ScGaNb2O8 in C222 by PET-OMat-S (machine-learned potential) -> V/N 13.3 A^3/atom
Ge4SSe2Te in Pm, -1.5% biaxial strain in the (001) plane, other dimensions held by PBE -> theoretical band gap 0.56 eV
O2SnZn, 2D form by PBEsol (remark: doubtful) -> ionization potential (IP) 5.16 eV
As2BaCuRu in I-4m2 by PBEsol -> DOS within ~0.2 eV of EF 0.729 states/eV per atom
C3N3NbZr5 in P3m1 by PBE -> ρ 7.036 g/cc, nearest-neighbor distance averaged over all atoms 2.300 Å, length of lattice vector a 3.267 Å, c lattice constant 16.01 Å, Zr-site bond length averaged over the 6 nearest neighbours 2.320 Å
Ti8CN7 in Cmmm, +2% biaxial strain in the (001) plane by PET-OMat-S (machine-learned potential) -> V/N 10.0 A^3/atom
ThCr2Si2-type As2BaFe2 by PET-OMat-S (machine-learned potential) -> V/N 20.1 A^3/atom [lab value: volume 20.43 Å³/atom (293 K, diffraction)]
AlC6Ta8Zr in P-6m2 by LDA -> theoretical band gap 0.00 eV
ordered SnS0.25Se0.75 in P4/mmm by revTPSS -> theoretical band gap 0.00 eV [lab value: SnS0.25Se0.75 (alloy, Pnma): band gap 0.99 eV (77 K)]
Co2O4PdPt in C2/m, -1.5% biaxial strain in the (100) plane by PBEsol -> length of lattice vector a 11.99 Å, lattice parameter b 2.770 Å, c lattice constant 4.791 Å, ρ 10.18 g/cc, nearest-neighbor distance averaged over all atoms 1.903 Å, min. Co–1NN distance 1.871 Å
ordered Ga0.5Al0.5As in P3m1 by PBE+D4 -> theoretical lowest direct bandgap 0.722 eV
As2In3P in Pmm2, +1% biaxial strain in the (001) plane by PBEsol -> elastic strain energy 1.145 meV/atom, average in-plane stress (σxx + σyy)/2 (tensile > 0) 0.681 GPa
Ba2O6RuTi in P4/mmm, -3% biaxial strain in the (001) plane by WC -> DOS within ~0.2 eV of EF 0.334 states/eV per atom, largest atomic spin magnetic moment 0.001 Bohr magnetons
AlCdGaS4, 2D form, on the lattice of AlGaMgS4 by WC -> DOS within ~0.2 eV of EF 0.250 states/eV per atom
La3Si2 in P4/mbm, -1.5% biaxial strain in the (110) plane by PBE -> DOS within ~0.2 eV of EF 1.088 states/eV per atom, elastic strain energy 2.786 meV/atom, average in-plane stress (σxx + σyy)/2 (tensile > 0) -1.203 GPa
BO3Sc in R-3c, on the lattice of AlBO3 by PBE -> theoretical band gap 4.97 eV
cubic AlKO2 by r²SCAN -> V/N 15.9 A^3/atom [lab value: AlKO2 (Pbca): volume 14.35 Å³/atom (diffraction)]
CdGeMgO6Sn in R3, -1.5% biaxial strain in the (0001) plane by r²SCAN -> mh* (harmonic average over directions) 1.829 m_e, elastic strain energy 6.501 meV/atom, average in-plane stress (σxx + σyy)/2 (tensile > 0) -6.127 GPa
MoReS2Se2 in P3m1 by PET-OMat-S (machine-learned potential) (remark: doubtful: it includes the strain energy of another functional's geometry) -> ΔEf -0.47 eV/atom
Bi2AlFeO6 in Amm2 by WC -> total magnetic moment per atom 0.50 Bohr magnetons per atom
cubic CaO3Sn by PBEsol (remark: doubtful) -> mh* (harmonic average over directions) 1.006 m_e
Sr2MnO4 in I4/mmm by PBE -> length of lattice vector a 3.812 Å, c lattice constant 12.62 Å, ρ 5.326 g/cc, nearest-neighbor distance averaged over all atoms 2.100 Å, min. O–1NN distance 1.906 Å, largest O–ligand distance in the first coordination shell 1.966 Å [lab value: a = 3.79, c = 12.43 Å (K2MgF4 type)]
ZrAgGe in I4/mmm by PET-MAD-S 1.6 (machine-learned potential) -> V/N 18.4 A^3/atom
Ruddlesden-Popper O4Sr2Zr, -1.5% biaxial strain in the (001) plane by PET-OMat-S (machine-learned potential) -> elastic strain energy 5.652 meV/atom, average in-plane stress (σxx + σyy)/2 (tensile > 0) -3.940 GPa